formula; symmetry; case; functional; remark; result; observed
monoclinic HfN₃NbZr; C2, #5; -; PBEsol; -; atomic volume 11.2 Å3/atom; -
tetragonal ordered Sn₀.₅Ge₀.₅O₂; P4̄2₁m, #113; (001)-oriented surface, slab thickness = 12.2 Å; PBE; doubtful: the gap is so narrow that the bands may be crossed or inverted; calculated band gap Eg 0.11 eV; -
trigonal Mo₂Nb; P3̄m1, #164; -; PBEsol; -; "elastic constant C33 341.3 GPa; elastic constant C44 124.7 GPa; Poisson's ratio from the Hill-averaged bulk and shear moduli 0.316"; -
Na3AgLi4S4; P-43m; -; PBE; -; "calculated density 2.373 g/cm3; average nearest-neighbor distance 2.655 Å; a-axis lattice constant 6.153 Å; avg. distance from Na to its 4 NNs 2.673 Å; avg. distance from Ag to its 4 NNs 2.637 Å"; -
trigonal Cd₆S₃SeTe₂; P3m1, #156; point defect Vac(S) (q = 0) (site 1 of 3), 36-atom supercell, elemental reference states; PBE; -; formation enthalpy 2.45 eV; -
trigonal PtSe₄Ti; P3̄m1, #164; point defect Vac(Pt) (q = 0), 24-atom supercell, elemental reference states; optB88-vdW; -; formation enthalpy 3.08 eV; -
cubic CTi₂; -; -; PBEsol; -; atomic volume 13.0 Å3/atom; -
ScAlN2; P-6m2; neutral Al vacancy, 48-atom cell; LDA; -; "calculated largest energy gap near the Fermi level 2.186 eV; calculated energy of the lowest unoccupied state relative to the highest occupied state 0.000 eV"; -
Cs4Sb3P3; Cm; -; LDA; -; directional harmonic mean hole mass ⟨1/mh*⟩⁻¹ 0.488 m_0; -
S₄TaW; -; vanadium substitutional on Ta in a sheet, substituted fraction x = 1/6; PBEsol; -; substitutional energy 0.53 eV; -
RhBi; -; (10-10) film, about 7 Å thick; PBE; -; workfunction 4.25 eV; -
MgZnF4; P-421m; Sb substituting for Zn, 1 in 4; PBE0@PBE; -; "calculated largest energy gap near the Fermi level 3.669 eV; calculated energy of the lowest unoccupied state relative to the highest occupied state 2.221 eV; total magnetic moment per cell 1 Bohr magnetons; largest atomic spin magnetic moment 0.326 Bohr magnetons"; -
rhombohedral HgPbSe₂; R3m, #160; -; PBEsol+D3; doubtful: it includes the strain energy of another functional's geometry; E_form -0.14 eV/atom; -
orthorhombic BaO₆PbTi₂; Pmm2, #25; -; PBEsol; -; "a-axis lattice constant 3.928 Å; b lattice parameter 7.843 Å; unit cell dimension c 4.102 Å"; -
β-TiCl3; P63/mcm; Zr substituting for Ti, 16.7% Zr; LDA; doubtful: the k-mesh, or the interpolation on it, may be too coarse; "near-EF spin polarization 18.13 %; total magnetic moment per cell 0.619 Bohr magnetons; largest atomic spin magnetic moment 0.133 Bohr magnetons"; -
rhombohedral GeSb₂Te₄; R3m, #160; point defect Vac(Sb) (q = 0) (site 2 of 2), 28-atom supercell, elemental reference states; r²SCAN+rVV10; -; formation enthalpy 0.78 eV; -
Mg3CdO4; P-43m; -; r²SCAN0; doubtful: it includes the strain energy of another functional's geometry; enthalpy of mixing ΔH_mix from the F4̄3m end members CdO and MgO 10.78 meV/atom; -
orthorhombic ordered Ta₀.₅Nb₀.₅WS₄; Imm2, #44; point defect Vac(S) (q = 0) (site 2 of 4), calculated in a cell of 24 atoms; r²SCAN; -; density of states N(E) averaged over approximately EF ± 0.4 eV 0.225 states/eV per atom; -
orthorhombic ordered In₀.₅Ga₀.₅Sb; Pmn2₁, #31; -; MACE-MPA-0 (machine-learned potential); -; E_form -0.13 eV/atom; -
hexagonal PtRu; P6̄m2, #187; (112̄0)-oriented surface, slab thickness = 5.5 Å; r²SCAN; -; surface energy σ 2.49 J/m²; -
CaAg; Cmcm; -; PET-OMAD-S (machine-learned potential); -; E_form -0.31 eV/atom; formation enthalpy = -56 kJ/mol (alpha-TlI type, solution calorimetry)
Ba2TiRuO6; P4/mmm; Bi substituting for Ti, 1 in 4; r²SCAN; -; "density of states N(E) averaged over approximately EF ± 0.4 eV 0.204 states/eV per atom; near-EF spin polarization -63.54 %; total magnetic moment per cell 9.545 Bohr magnetons; largest atomic spin magnetic moment 1.317 Bohr magnetons"; -
hexagonal Ga₂Y; P6/mmm, #191; point defect Ga(Y) (q = 0), calculated in a cell of 24 atoms; r²SCAN; -; density of states N(E) averaged over approximately EF ± 0.4 eV 0.389 states/eV per atom; -
rhombohedral ordered Ga₀.₅Al₀.₅; R3̄m, #166; point defect Si(Al), substituted fraction x = 1/16; MACE-MPA-0 (machine-learned potential); -; substitutional energy 0.57 eV; -
trigonal CdNSbSi; P3m1, #156; -; SevenNet-0 (machine-learned potential); -; E_form 0.05 eV/atom; -
tetragonal Co₂Ga₃Ir; P4/mmm, #123; -; PBEsol; without LO-TO splitting; highest optical phonon frequency at Γ 271 cm-1; -
tetragonal C₂Hf₂N₃Ti₃; I4/mmm, #139; point defect P(C), 25% P substitution; PBE; -; density of states N(E) averaged over approximately EF ± 0.4 eV 0.394 states/eV per atom; -
zinc blende CSn; F4̄3m, #216; point defect Al(Sn), substituted fraction x = 1/16; MACE-MPA-0+D3(BJ) (machine-learned potential); -; substitutional energy -1.18 eV; -
tetragonal HfO₂; -; point defect Ta(Hf), substituted fraction x = 1/8; revPBE; -; "total magnetic moment per cell 1 Bohr magnetons; largest atomic spin magnetic moment 0.698 Bohr magnetons"; -
orthorhombic Ge₂Si₄W₃; Fmm2, #42; (010)-oriented surface, slab thickness = 13.9 Å; PET-OMAD-S (machine-learned potential); -; surface energy σ 1.84 J/m²; -
Bi₃La; -; (111)-oriented slab, with a thickness of about 9 Å; PBE; -; "a-axis lattice constant 7.107 Å; average nearest-neighbor distance 3.409 Å; thickness excluding van der Waals radii 5.840 Å"; -
rhombohedral AlO₃Y; R3̄c, #167; -; r²SCAN; doubtful: the cell is unstable against strain in DFT; "Hill shear modulus 117.0 GPa; E_VRH 296.1 GPa; elastic constant C11 376.6 GPa; elastic constant C12 189.5 GPa; elastic constant C13 94.82 GPa; elastic constant C33 393.2 GPa"; -